{"formula": "rhombohedral CsLuO₂", "sg": "R3", "xc": "hybrid DFT (HSE06)", "calculated energy gap [eV]": 4.04}
{"formula": "tetragonal RbKSe", "sg": "P4/nmm", "xc": "hybrid DFT (HSE06)", "calculated energy gap [eV]": 2.83}
{"formula": "monoclinic CsHg₂ScCl₆", "sg": "C2/m", "xc": "r2SCAN+rVV10", "calculated energy gap [eV]": 2.73}
{"formula": "NaCaYF6", "sg": "P3", "xc": "G0W0 with spin-orbit coupling", "calculated energy gap [eV]": 12.13}
{"formula": "Ba2HgO3", "sg": "P-6m2", "xc": "hybrid DFT (HSE06)", "calculated energy gap [eV]": 3.19}
{"formula": "cubic ZnIr₂Te₄", "sg": "Fd-3m", "xc": "hybrid DFT (HSE06)", "calculated energy gap [eV]": 1.04}
{"formula": "tetragonal MgZrH₄", "sg": "P4/mmm", "xc": "DFT (r2SCAN)", "calculated energy gap [eV]": 0.00}
{"formula": "orthorhombic RbBr₃", "sg": "Pnnm", "xc": "hybrid DFT (HSE06)", "calculated energy gap [eV]": 3.37}
{"formula": "monoclinic Sn₃O₄", "sg": "C2/m", "expt.": "Sn3O4 (phase not stated): band gap 2.9 eV (approximate value)", "xc": "hybrid DFT (HSE06)", "calculated energy gap [eV]": 1.82}
{"formula": "tetragonal LiNiSb", "sg": "P4/nmm", "xc": "DFT (r2SCAN)", "calculated energy gap [eV]": 0.00}
{"formula": "Rb3NaGe4", "sg": "Cc", "xc": "hybrid DFT (HSE06)", "calculated energy gap [eV]": 1.45}
{"formula": "Bi2InAlSe6", "sg": "Pm", "xc": "optB86b-vdW", "calculated energy gap [eV]": 0.38}
{"formula": "RbGeBr3", "sg": "Cc", "expt.": "RbGeBr3 (perovskite): band gap 2.74 eV", "xc": "hybrid DFT (HSE06)", "calculated energy gap [eV]": 2.02}
{"formula": "hexagonal Zr₂GaN", "sg": "P6₃/mmc", "xc": "DFT (r2SCAN)", "calculated energy gap [eV]": 0.00}
{"formula": "cubic TaPtAl", "sg": "F-43m", "xc": "hybrid DFT (HSE06)", "calculated energy gap [eV]": 1.20}
{"formula": "trigonal K₂Ga₂Sb₂O₇", "sg": "P-3", "xc": "hybrid DFT (HSE06)", "calculated energy gap [eV]": 4.36}
{"formula": "orthorhombic NaNdTi₂O₆", "sg": "Pmc2₁", "xc": "hybrid DFT (HSE06)", "remark": "4f levels left out", "calculated energy gap [eV]": 4.21}
{"formula": "monoclinic PbGeS₃", "sg": "Cc", "expt.": "PbGeS3 (monoclinic, P21/c): band gap 2.57 eV", "xc": "r2SCAN+rVV10", "calculated energy gap [eV]": 2.46}
{"formula": "trigonal PbBi₂Po₂", "sg": "P-3m1", "xc": "r2SCAN+rVV10", "calculated energy gap [eV]": 0.00}
{"formula": "CdZn(SeCN)4", "sg": "P1", "xc": "hybrid DFT (HSE06)", "calculated energy gap [eV]": 4.26}
{"formula": "orthorhombic NaRaNiGe", "sg": "Cmcm", "xc": "DFT (r2SCAN)", "calculated energy gap [eV]": 0.00}
{"formula": "orthorhombic Hg₂TaOF₅", "sg": "Amm2", "xc": "hybrid DFT (HSE06)", "calculated energy gap [eV]": 3.88}
{"formula": "monoclinic In₆Te₂Se₇", "sg": "Cm", "xc": "hybrid DFT (HSE06)", "calculated energy gap [eV]": 1.39}
{"formula": "orthorhombic SrZnO₂", "sg": "Cmcm", "expt.": "SrZnO2 (Pnma): band gap 3.95 eV (nanostructure, optical absorption edge)", "xc": "hybrid DFT (HSE06)", "calculated energy gap [eV]": 2.66}
{"formula": "ScOBr", "sg": "Pmmn", "xc": "hybrid DFT (HSE06)", "calculated energy gap [eV]": 4.78}
{"formula": "orthorhombic BiOF", "sg": "Pnma", "expt.": "BiOF (P4/nmm): band gap 3.93 eV (powder, diffuse reflectance)", "xc": "hybrid DFT (HSE06)", "calculated energy gap [eV]": 4.57}
{"formula": "rhombohedral PbSb₂Te₄", "sg": "R-3m", "xc": "optB86b-vdW", "calculated energy gap [eV]": 0.13}
{"formula": "rhombohedral ScGa₃O₆", "sg": "R3", "xc": "an optimally tuned hybrid with spin-orbit coupling", "calculated energy gap [eV]": 5.88}
{"formula": "rhombohedral CsGeBr₃", "case": "start: r²SCAN", "xc": "GW (G₀W₀@r2SCAN)", "calculated energy gap [eV]": 2.76}
{"formula": "tetragonal LiAlSe₂", "sg": "I-42d", "expt.": "LiAlSe2 (Pna21): band gap 3.6 eV (powder, optical band gap)", "xc": "DFT (r2SCAN)", "calculated energy gap [eV]": 3.54}
{"formula": "tetragonal double perovskite Sr₂GaSbO₆", "expt.": "band gap 3.83 eV (B-site ordered tetragonal double perovskite, powder, 300 K, diffuse reflectance)", "xc": "an optimally tuned hybrid with spin-orbit coupling", "calculated energy gap [eV]": 4.05}
{"formula": "tetragonal KIBr₄", "sg": "I4/mcm", "xc": "G0W0 with spin-orbit coupling", "calculated energy gap [eV]": 3.24}